Compound, Symmetry, Case, observed, Functional, Volume [Å³ per atom]
CuCo3, Cmmm, -, -, DFT-PBE, 11
B4N3P, Cm, (001) plane strained biaxially by -0.75%, -, DFT (r2SCAN), 7
WMo, Cmmm, (001) plane strained biaxially by -1.5%, -, PET-OMat-S (machine-learned potential), 16
trigonal tellurium, -, -, volume = 33.77 Å³/atom (diffraction), DFT (LDA), 32